First-principles data

- VCr2C2 [Cmcm]: GGA-PBE mean atomic volume 9.2 Å3/atom; vs observed: volume 9.27 Å³/atom (diffraction)
- CsTlHgF6 [P312]: r2SCAN+rVV10 mean atomic volume 21.6 Å3/atom
- LuRhIn5 [P4/mmm]: r²SCAN mean atomic volume 22.3 Å3/atom
- BaCaSi [Pnma]: r²SCAN mean atomic volume 33.1 Å3/atom
- bismuth orthovanadate [Ama2]: GGA-PBE mean atomic volume 15.4 Å3/atom; vs observed: BiVO4 (Pbcn): volume 13.46 Å³/atom (diffraction)
- K5Cu4O9 [Immm]: r²SCAN mean atomic volume 17.8 Å3/atom
- Fr2PdBr2Cl2 [I4/mmm]: r2SCAN+rVV10 mean atomic volume 33.2 Å3/atom
- NiZrF6 [R-3]: r2SCAN+U mean atomic volume 14.4 Å3/atom
- Ruddlesden-Popper Sr3Cr2O7: r²SCAN mean atomic volume 12.1 Å3/atom
- Sc3Ta5V16 [P-43m]: r²SCAN mean atomic volume 15.7 Å3/atom
- AsOF [P3_1]: r²SCAN mean atomic volume 20.8 Å3/atom
- BaY3H6 [P4mm]: r²SCAN mean atomic volume 16.2 Å3/atom
- β1-K2ThF6: r²SCAN mean atomic volume 15.8 Å3/atom
- CrVF5 [C2/c]: r2SCAN+U+rVV10 mean atomic volume 12.7 Å3/atom
- PrMg5Pt2 [Immm]: r²SCAN mean atomic volume 21.5 Å3/atom
- Y2SbS3I3 [P21/m]: r2SCAN+D4 mean atomic volume 34.6 Å3/atom
- Sr2CaGeH2 [Cmcm]: r2SCANh mean atomic volume 23.8 Å3/atom
- EuPt4B [P6/mmm]: r²SCAN mean atomic volume 16.5 Å3/atom; vs observed: volume 16.94 Å³/atom (293 K, diffraction)
- TlCl2 [I4_1/a]: r2SCAN+rVV10 mean atomic volume 30.5 Å3/atom
- potassium ferrate(V) [I-42m]: GGA-PBE mean atomic volume 19.4 Å3/atom; vs observed: K3FeO4 (Pnma): volume 17.15 Å³/atom (diffraction)
- Ag2Sr8Se9 [R-3m]: GGA-PBE mean atomic volume 29.6 Å3/atom
- Se [C2/m]: GGA-PBE mean atomic volume 32.6 Å3/atom; vs observed: Se (P21/c): volume 29.25 Å³/atom (150 K, diffraction)
- Mn3AlC [Pm-3m], non-spin-polarized: r²SCAN mean atomic volume 10.5 Å3/atom
- K2PaF7 [C2/c]: r2SCAN+rVV10 mean atomic volume 14.8 Å3/atom; vs observed: volume 15.15 Å³/atom (100 K, diffraction)